Calculated properties

Zn<sub>2</sub>CdNi<sub>3</sub> (No. 123) / r²SCAN / volume per atom: 12.6 Å³ per atom
Mg9Pd2Pb (P4/mmm) / r²SCAN / volume per atom: 20.6 Å³ per atom
InMgCl<sub>3</sub> (No. 160) / r2SCAN+rVV10 / volume per atom: 24.2 Å³ per atom
Al<sub>2</sub>YLa<sub>2</sub> (No. 127) / r²SCAN / volume per atom: 30.4 Å³ per atom
Zr<sub>4</sub>CON<sub>2</sub> (No. 166) / r²SCAN / volume per atom: 12.3 Å³ per atom
Hg<sub>9</sub>O (No. 166) / r²SCAN / volume per atom: 24.2 Å³ per atom
Li<sub>6</sub>Si<sub>2</sub>O<sub>7</sub> (No. 113) / r²SCAN / volume per atom: 9.5 Å³ per atom; vs measured: volume = 9.68 Å³/atom (diffraction)
GaZnON (No. 156) / r²SCAN / volume per atom: 11.6 Å³ per atom
ZnPd<sub>2</sub>Lu (No. 225) / r²SCAN / volume per atom: 16.9 Å³ per atom
KSbO<sub>2</sub> (No. 15) / r²SCAN / volume per atom: 18.9 Å³ per atom
cristobalite-type BAsO<sub>4</sub> / HSE / volume per atom: 11.6 Å³ per atom; vs measured: volume = 11.26 Å³/atom (diffraction)
HfP (No. 225) / GGA-PBEsol / volume per atom: 17.4 Å³ per atom